DFT results

Measurements on PdH (Fm-3m) find a volume of 8.12 Å³/atom (diffraction). β-PdH was studied in rev-vdW-DF2, where its volume per atom equals 8.7 A^3/atom.

When YGa (Cmcm) is measured, the formation enthalpy is -140 kJ/mol, or -0.74 eV/atom (powder, high-temperature direct synthesis calorimetry). YGa [Cmcm] was studied in GGA-PBEsol, where its ΔEf equals -0.70 eV per atom.